crystal, symmetry, case, theory, remark, result, experiment
CaNiRuSi2, I-4m2, on the lattice of CaPdRuSi2, PBEsol, -, density of states N(E) averaged over approximately EF ± 0.2 eV 0.471 states/eV per atom, -
intermetallic TiIrZn2, "F-43m, No. 216", -, r2SCAN, -, density 10.79 g cm⁻³; average nearest-neighbor distance ⟨dNN⟩ 2.646 angstrom; unit cell dimension a 6.111 angstrom; average distance from the Ir site to its 8 nearest neighbors 2.646 angstrom, -
ZrIn2Si, I4/mmm, -, PBEsol, -, enthalpy of formation -0.26 eV per atom, -
titanium zinc nitride (Ti2ZnN), "R-3m, No. 166", -, PET-OMat-S (machine-learned potential), -, V/N 13.2 Å3/atom, -
AgCuZnAl, F-43m, -, PET-OMat-S (machine-learned potential), -, enthalpy of formation -0.06 eV per atom, -
intermetallic VWRhPt, "Pmmm, No. 47", shear strain of +3% between the [100] and [001] directions, PET-OMat-S (machine-learned potential), without LO-TO splitting, ω_max(Γ) 234 cm^-1, -
NaHgSbTe4, "I-4, No. 82", -, LDA, -, lowest Γ-point phonon frequency excluding acoustic modes (imaginary reported as negative) 27.43 cm^-1, -
rock-salt barium monoxide, "Fm-3m, No. 225", -, PET-OMAD-S (machine-learned potential), -, Hill shear modulus 38.11 GPa; VRH Young's modulus 97.32 GPa; elastic stiffness constant C11 132.6 GPa; elastic stiffness constant C12 42.68 GPa; elastic stiffness constant C44 34.13 GPa; Γ-point frequency of the computational cell's topmost phonon branch 166.1 cm^-1, "shear modulus 36 GPa (cubic, single crystal, 298 K, Hill average from single-crystal moduli), C11 125.7 GPa (single crystal, 293 K, ultrasonic), C12 48.1 GPa (single crystal, 293 K, ultrasonic), C44 35.5 GPa (single crystal, 293 K, ultrasonic)"
intermetallic Ti2CuSn, "P4/mmm, No. 123", -, HSE06, -, B0 124 GPa, -
intermetallic LiZrIrNi, "F-43m, No. 216", -, PBEsol, -, elastic stiffness constant C44 60.10 GPa; polycrystalline Poisson's ratio ν (Hill average) 0.435, -
silver manganese tin sulfide (Ag2MnSnS4), "I-42m, No. 121", -, PBEsol+SOC, -, max. atomic spin moment ms 4.165 μB; largest magnitude of the atomic orbital moment μL 0.003 μB, -
Ag2CdSiSTe3, "Cm, No. 8", -, rev-vdW-DF2, doubtful: the gap is so narrow that the bands may be inverted, electron band mass 0.10 m0, -
SiGe, "P3m1, No. 156", ε_biax = +1.5% in the (0001) plane, r2SCAN, -, strain energy 6.152 meV/atom; average in-plane stress (tensile positive) 2.998 GPa, -
Al2PAs, "C2/m, No. 12", -, PET-OMAD-S (machine-learned potential), -, V/N 22.3 Å3/atom, -
Al8NP7, P-4m2, at 3 GPa, PBEsol, without LO-TO splitting, ω_max(Γ) 566 cm^-1, -
Cs2Sn2Br2Cl3I, "Amm2, No. 38", -, HSE06, doubtful: the cell and its end members may not have kept one structure, "E_mix (ref. Cs2Sn2Cl5I and Cs2Sn2Br5I, both Amm2) -3.635 meV/atom", -
intermetallic Ni2In3, "P-3m1, No. 164", -, PET-OMAD-S (machine-learned potential), without LO-TO splitting, ω_max(Γ) 215 cm^-1, -
magnesium mercury zinc telluride (Mg2HgZnTe4), "Pmm2, No. 25", ε_biax = +1.6% in the (100) plane, PBEsol, -, calculated band gap 0.80 eV, -
Sr2ThAg2S5, C2/m, -, r2SCAN, -, hole effective mass mh* harmonically averaged over directions 0.847 m0, -
cesium iridium sulfide (CsIrS2), "P-3m1, No. 164", -, PBEsol, -, B0 78 GPa, -
MgLuNO, "Pmma, No. 51", -, r²SCAN+D3(BJ)-ATM, -, V/N 13.5 Å3/atom, -
AlB2-type ZrB2, P6/mmm, -2.4% uniaxial strain along [1-100], SCAN+rVV10, -, V/N 10.0 Å3/atom, unstrained ZrB2 (P6/mmm): volume 10.18 Å³/atom (diffraction)
Cd5OTe4, "I-4m2, No. 119", -, LDA, -, enthalpy of formation -0.44 eV per atom, -
Hg4AsP7, "P1, No. 1", -, PBEsol, -, B0 63 GPa, -
intermetallic Zr2Fe2Al, "Immm, No. 71", under uniaxial strain of -3% in the [100] direction, r2SCAN, without LO-TO splitting, ω_max(Γ) 354 cm^-1, -
SbN9, "R-3, No. 148", at 6 GPa, evGW@r²SCAN, -, calculated band gap 4.24 eV, -
intermetallic Ti3FeRh2, "P4/mmm, No. 123", -, PET-OMat-S (machine-learned potential), -, Hill shear modulus 60.02 GPa; VRH Young's modulus 162.1 GPa; elastic stiffness constant C11 281.7 GPa; elastic stiffness constant C12 115.0 GPa; elastic stiffness constant C13 143.9 GPa; elastic stiffness constant C33 250.1 GPa, -
B5P2As2Sb, "R3m, No. 160", -, PBEsol, -, V/N 13.6 Å3/atom, -
Mg5SSe4, "R3m, No. 160", -, r2SCAN, -, static dielectric constant κ 6.6, -
intermetallic MnFeZn2, "Fm-3m, No. 225", -, HSE06, without LO-TO splitting, ω_max(Γ) 217 cm^-1, -
intermetallic RhPtZnIn, "Pmmm, No. 47", -, MS0, -, enthalpy of formation -0.47 eV per atom, -
indium gallium nitride (InGaN2), "P-4m2, No. 115", ε_biax = +1% in the (100) plane, HSE06, -, calculated band gap 1.25 eV, "In0.5Ga0.5N (alloy, wurtzite, P63mc): band gap 1.75 eV (film, 295 K, optical absorption)"